{"formula": "sodium bismuth fluoride NaBiF6", "sg": "R-3", "xc": "r²SCAN+rVV10", "volume [A^3/atom]": 14.7, "expt.": "volume = 16.36 Å³/atom (diffraction)"}
{"formula": "sodium magnesium hydride NaMgH3", "sg": "R-3c", "xc": "r²SCAN+rVV10", "net magnetic moment μ [μB per atom]": 0.00}
{"formula": "rubidium chloride RbCl3", "sg": "Pnma", "xc": "HSE06", "volume [A^3/atom]": 32.3}
{"formula": "H3SI", "sg": "P63mc", "xc": "r²SCAN+D4", "calculated bandgap energy [eV]": 4.44}
{"formula": "Tl4Al3Ge3O12Br", "sg": "P-43n", "case": "temperature: 300", "xc": "Boltzmann equation in r²SCAN", "avg. lattice thermal conductivity (LTC) at 300 K with the r2SCAN meta-GGA [W/m·K]": 0.83, "κ_lat along the lowest-conductivity axis (T = 300 K, BTE, r²SCAN) [W/m·K]": 0.83, "lattice thermal conductivity anisotropy ratio κ_max/κ_min at 300 K (BTE, r2SCAN)": 1.00, "r2SCAN BTE mode-averaged phonon linewidth normalized by frequency at 300 K [%]": 5.4, "coherence fraction κC/(κP + κC) at 300 K from r2SCAN BTE calculations [%]": 52}
{"formula": "barium lutetium bismuth oxide Ba2LuBiO6", "sg": "R-3", "xc": "r2SCAN", "me* [m0]": 0.40}
{"formula": "NaBa2TcH6", "sg": "Fm-3m", "xc": "PBEsol", "volume [A^3/atom]": 13.2}
{"formula": "bismuth scandium nitride BiScN2", "sg": "R-3m", "xc": "r²SCAN, of the electrons alone, at long wavelengths", "optical anisotropy Δn": 0.032, "refractive index (RI)": 3.485}
{"formula": "LiRh2P2", "sg": "P-4m2", "xc": "r2SCAN", "net magnetic moment μ [μB per atom]": 0.00}
{"formula": "pilsenite (Bi4Te3)", "sg": "R-3m", "xc": "r²SCAN+rVV10", "quasi-static Q_LSPR (−ε1/ε2) at 633 nm": 0.00, "reflectance R at λ = 633 nm [%]": 69, "polarization-dependent reflectance difference (633 nm) [points]": 2}
{"formula": "sodium niobium selenide NaNbSe2", "sg": "P63/mmc", "case": "carriers: electrons", "xc": "PBEsol, with HSE06's band energies", "electron mobility along the highest-mobility axis (full matrix elements) [cm²/Vs]": 180, "electron mobility perpendicular to the c axis in a tetragonal, trigonal or hexagonal crystal [cm²/Vs]": 120, "c-axis electron mobility (tetragonal, trigonal or hexagonal) [cm²/Vs]": 180, "μw (n-type) [cm²/Vs]": 370, "τm (electrons) [fs]": 46, "magnitude of the Seebeck coefficient at an electron concentration of 10¹⁸ cm⁻³ in that model [μV/K]": 530}
{"formula": "CdSnAsP", "sg": "I212121", "xc": "r²SCAN+rVV10", "E_form [eV atom⁻¹]": -0.17}
{"formula": "Na2LiSbSe3", "sg": "P213", "xc": "r²SCAN+rVV10", "ρ_calc [g/cm³]": 3.97, "decomposition energy (negative if stable) [meV per atom]": 42, "energy of cohesion [eV atom⁻¹]": 3.08}
{"formula": "LaZn2Ga2", "sg": "I4/mmm", "xc": "r2SCAN", "line resistivity at 8 nm linewidth and 300 K (square cross-section, r2SCAN) [μΩ·cm]": 32.3}
{"formula": "lutetium tin iodide Lu2SnI2", "sg": "P-3m1", "xc": "r²SCAN+rVV10", "mean absorption cross section per unit volume of a small sphere in water at wavelengths from 400 to 700 nm [μm² per μm³]": 10.9}
{"formula": "Ba(IO3)(NO3)", "sg": "Cm", "xc": "r²SCAN+rVV10", "calculated smallest valence-to-conduction band separation at the same k-point [eV]": 3.45}